Q: What does LDA give for a sheet of rhombohedral Bi2Se3 (R-3m) (1 layer)?
A: The electron affinity is 5.4 eV.

Task: estimate the PBE0 result for Al2 P1 Sb1 (P-4m2).
Answer: calculated largest spacing between adjacent energy levels near the Fermi level 2.100 eV and calculated electronic gap between occupied and empty levels 2.100 eV

Task: estimate the PBEsol result for a sheet of Cr1 Nb1 S4.
Answer: density of states within about 0.4 eV of the Fermi energy 0.474 states/eV per atom, electron spin polarization in an energy window around E<sub>F</sub> 21.79 % and maximum site-projected spin moment 2.108 Bohr magnetons

Q: What does r2SCAN+D3(BJ)-ATM give for N substituting for O in NaNbO3 (R3c) (1 in 18)?
A: The net spin magnetic moment per cell is 1 Bohr magnetons and the maximum site-projected spin moment is 0.585 Bohr magnetons.

Task: estimate the PBE+D4 result for a EuGe2-type CaSi<sub>2</sub>(11-20) slab (15.5-Å-thick slab) (remark: doubtful: it includes the strain energy of another functional's geometry).
Answer: surface energy 0.9 J m-2

Q: What does PBE give for an As1 Mg2 Na2 Sb1(110) slab (Pmma) (9.0-Å-thick slab) (remark: doubtful: it includes the strain energy of another functional's geometry)?
A: The surface energy is 0.5 J m-2.

Q: What does PBE give for the (10-10) surface of MgCd2Zn3O6 (P31m) (10.2 Å film)?
A: The ionization energy is 5.8 eV.

Task: estimate the PBE result for a neutral Al vacancy in Al2 La1 O6 Y1 (R32) (40-atom simulation cell, with respect to the elemental phases).
Answer: ΔE<sub>f</sub> 11.6 eV

Task: estimate the LDA result for Cd2HgSeTe2 (P3m1) (remark: doubtful: it includes the strain energy of another functional's geometry).
Answer: ΔH<sub>f</sub> -0.3 eV/atom

Task: estimate the PET-OMat-S (machine-learned potential) result for a CrSi2-type TaGe<sub>2</sub>(0001) slab (6.7-Å-thick slab).
Answer: surface energy 1.5 J m-2

Q: What does HSE06 give for Al2 Ga1 In1 O6 (Cm)?
A: The calculated VBM–CBM gap is 4.3 eV.

Q: What does PBEsol give for Al1 Ga1 P2 (Cm)?
A: The average volume per atom is 20 Å3/atom.

Q: What does PBE give for a C2 Nb1 Ta1(11-20) slab (P-6m2) (4.6-Å-thick slab)?
A: The density of states within about 0.2 eV of the Fermi energy is 0.596 states/eV per atom.

In experiments on Cl4 Co1 Li2 (Cmmm), a = 7.139, b = 10.19, c = 3.594 Å (low temperature orthorhombic, 3.5 K, neutron powder diffraction, on the paper's own axes).
Q: What does PBEsol give for Cl4 Co1 Li2 (Cmmm) (remark: doubtful: the run may have ended in a false, metastable or unconverged electronic or spin state)?
A: The lattice constant a is 7.155 Å, the b lattice parameter is 10.04 Å and the c is 3.561 Å.

Q: What does WC give for a MoPt2-type VPt<sub>2</sub>(001) slab (Immm) (12.6-Å-thick slab)?
A: The density of states within about 0.2 eV of the Fermi energy is 1.170 states/eV per atom.

Q: What does PET-OMat-S (machine-learned potential) give for a sheet of Cl4 Hf1 N4 Sn2 Zr1?
A: The ΔH<sub>f</sub> is -1.1 eV/atom.

Task: estimate the PBEsol+D3 result for an Ag substitutional on Si in O2 Si1 (P6<sub>3</sub>22) (site fraction 1/12).
Answer: net spin magnetic moment per cell 3 Bohr magnetons

In the lab, Si0.5Ge0.5 (alloy, amorphous) shows an optical gap of 1.45 eV (film, hydrogenated a-Si,Ge:H, about 50 at.% Ge, glow discharge, Tauc plot).
Task: estimate the HSE06 result for a neutral Si antisite on the Ge site in zinc-blende SiGe (periodic cell with 54 atoms).
Answer: calculated largest spacing between adjacent energy levels near the Fermi level 1.269 eV and calculated electronic gap between occupied and empty levels 1.269 eV

Task: estimate the LDA result for a La1 Sb1 Te1(100) slab (P4/nmm) (10.9-Å-thick slab).
Answer: electron work function 4.5 eV

Task: estimate the PBE result for a N5 Ti3 V1 Zr1(110) slab (I4mm) (6.5-Å-thick slab).
Answer: electron work function 2.9 eV

Task: estimate the HSEsol result for a Ba1 I1 O2 Sc1(100) slab (Cmcm) (9.1-Å-thick slab).
Answer: ionization energy 5.3 eV

Q: What does PBE give for a neutral La vacancy in rock-salt LaAs (periodic cell with 32 atoms)?
A: The average outward displacement of the defect's nearest neighbors is 0.104 Å and the largest host-atom relaxation distance is 0.104 Å.

Q: What does SevenNet-0 (machine-learned potential) give for Ca1 Cd2 Mg2 O6 Zn1 (Cm)?
A: The Debye temperature derived from elastic moduli is 338.0 K.

Task: estimate the LDA result for a N2 Nb1 Ta1(010) slab (Imm2) (4.3-Å-thick slab).
Answer: electron work function 5.1 eV